FeCuIr4Se8 (F-43m), +0.5% uniaxial strain along [001] by DFT (PBE) (remark: not the ground state) => average DOS within approximately ±0.4 eV of the Fermi level 0.488 states/eV per atom, spin polarization near the Fermi level -15.64 %, maximum spin magnetic moment on a single atom 3.004 Bohr magnetons, strain-induced change in total energy 0.157 meV per atom, uniaxial stress (+ tensile, − compressive) 0.495 GPa
hexagonal Co3Si (No. 194), spins antiparallel between neighbouring (0001) planes by r2SCAN meta-GGA (remark: doubtful: it includes the strain energy of another functional's geometry) => ΔE vs. the FM-initialized calculation 72.16 meV per Co atom
hexagonal MoWS2Te2 (No. 187), +1.5% equibiaxial strain in (0001) by MACE-MPA-0+D3(BJ) (machine-learned potential) => minimum optical phonon frequency ω_min at the Γ point (imaginary modes negative) 15.40 cm-1
2H-CuInO2 (No. 194), uniaxially strained by +1% along [0001] by AM05 => volume 14 Å^3/atom [experiment: unstrained CuInO2 (R-3m): volume = 13.60 Å³/atom (diffraction)]
tetragonal MgZnO2 (No. 123), +1% equibiaxial strain in (001) by WC => volume 10 Å^3/atom
monoclinic Sn4S7Se (No. 8), uniaxially strained by -2% along [001] by DFT-LDA => calculated band gap 0.7 eV
rhombohedral Mn2Co4GaSi (No. 166) by DFT-LDA => magnetic moment 1.1 μ_B/atom
monoclinic HgSiO3 (No. 12) by PBE+D3 => calculated band gap 0.7 eV